{"compound": "monoclinic Li2InAlSe2S2", "space_group": "C2", "method": "DFT (r2SCAN)", "volume [Å³/atom]": 22.9}
{"compound": "trigonal Ti2W7", "space_group": "P-3m1", "method": "EAM (force field)", "volume [Å³/atom]": 16.3}
{"compound": "hexagonal V2CGe", "space_group": "P6_3/mmc", "method": "WC", "volume [Å³/atom]": 11.7}
{"compound": "tetragonal Ca4S3Se", "space_group": "P4/mmm", "system": "at p = 0.5 GPa", "method": "MACE-MPA-0+D3(BJ) (machine-learned potential)", "volume [Å³/atom]": 23.1}
{"compound": "wurtzite ZnS", "space_group": "P63mc", "system": "at 6 GPa", "method": "Stillinger-Weber (force field)", "volume [Å³/atom]": 18.8, "experimental value": "ZnS (P63mc) at ambient pressure: volume 19.81 Å³/atom (diffraction)"}
{"compound": "TaVSi2Sb2", "space_group": "P4mm", "method": "hybrid DFT (HSE06)", "volume [Å³/atom]": 17.0}
{"compound": "cubic YZrIn4", "space_group": "F-43m", "method": "hybrid DFT (HSE06)", "volume [Å³/atom]": 23.5}
{"compound": "Cs2InAs", "space_group": "Amm2", "method": "optB88-vdW", "volume [Å³/atom]": 43.0}
{"compound": "hexagonal Ta2Sn", "space_group": "P6_3/mmc", "method": "hybrid DFT (HSE06)", "volume [Å³/atom]": 18.8}
{"compound": "V7Re", "space_group": "I4/mmm", "method": "DFT (LDA)", "volume [Å³/atom]": 12.8}
{"compound": "Ti5W", "space_group": "P4/mmm", "method": "r2SCAN+SOC", "volume [Å³/atom]": 16.9}
{"compound": "AgAuS", "space_group": "P21/m", "system": "+2% biaxial strain in the (100) plane", "method": "r2SCAN+D3(BJ)", "volume [Å³/atom]": 22.1}
{"compound": "hexagonal aluminum antimonide", "space_group": "P6_3/mmc", "system": "(0001)-plane biaxial strain: -2%", "method": "rMS-RPBEl", "volume [Å³/atom]": 23.2, "experimental value": "unstrained AlSb (F-43m): volume 28.86 Å³/atom (diffraction)"}
{"compound": "triclinic scandium thiophosphate", "space_group": "P-1", "method": "MACE-MPA-0+D3(BJ) (machine-learned potential)", "volume [Å³/atom]": 20.9}
{"compound": "orthorhombic Ta2Ru3Al", "space_group": "Cmmm", "method": "hybrid DFT (HSE06)", "volume [Å³/atom]": 14.8}
{"compound": "tetragonal Sc2N", "space_group": "I4_1/amd", "method": "DFT-PBEsol", "volume [Å³/atom]": 15.5}
{"compound": "rhombohedral BaSr2Ga3Sn3H3", "space_group": "R3", "method": "MACE-MPA-0 (machine-learned potential)", "volume [Å³/atom]": 22.8}
{"compound": "SrTaIr", "space_group": "P4/nmm", "method": "DFT-PBEsol", "volume [Å³/atom]": 24.9}
{"compound": "monoclinic MgZnPb2Br8", "space_group": "C2/m", "method": "HSE06+D3(BJ)", "volume [Å³/atom]": 29.4}
{"compound": "BaAgAuGa2", "space_group": "Imm2", "method": "PET-OMat-S (machine-learned potential)", "volume [Å³/atom]": 24.1}
{"compound": "cubic Fr2TlScCl6", "space_group": "Fm-3m", "method": "PBE0-1/3", "volume [Å³/atom]": 34.8}
{"compound": "rhombohedral BeCdZn2S4", "space_group": "R3m", "system": "(0001)-plane biaxial strain: +1.5%", "method": "DFT-PBEsol", "volume [Å³/atom]": 19.6}
{"compound": "monoclinic tantala", "space_group": "C2/m", "system": "(100)-plane biaxial strain: -2%", "method": "r2SCAN+D3(BJ)-ATM+SOC", "volume [Å³/atom]": 16.4, "experimental value": "unstrained Ta2O5 (Pmmm): volume 12.73 Å³/atom (diffraction)"}
{"compound": "TiIn6", "space_group": "Fm-3m", "method": "DFT-PBEsol", "volume [Å³/atom]": 23.6}
{"compound": "MgP4", "space_group": "P21/c", "method": "DFT-PBEsol", "volume [Å³/atom]": 19.3, "experimental value": "volume 19.46 Å³/atom (diffraction)"}
{"compound": "cubic Y6InBiO2", "space_group": "Fm-3m", "method": "DFT-PBEsol", "volume [Å³/atom]": 21.2}
{"compound": "hexagonal Ta3GaC2", "space_group": "P6_3/mmc", "method": "hybrid DFT (HSE06)", "volume [Å³/atom]": 13.1}
{"compound": "trigonal Rh3P3I5Cl", "space_group": "P31m", "method": "MACE-MPA-0+D3(BJ) (machine-learned potential)", "volume [Å³/atom]": 25.1}
{"compound": "triclinic W4Nb", "space_group": "P-1", "method": "DFT-PBEsol", "volume [Å³/atom]": 16.0}
{"compound": "Ca2Sn3Al", "space_group": "Cm", "method": "DFT (LDA)", "volume [Å³/atom]": 25.2}
{"compound": "monoclinic SnSi2Ge3N8", "space_group": "Pm", "method": "HSEsol+SOC", "volume [Å³/atom]": 12.1}
{"compound": "trigonal Sn3Ge4C", "space_group": "P3m1", "method": "hybrid DFT (HSE06)", "volume [Å³/atom]": 23.9}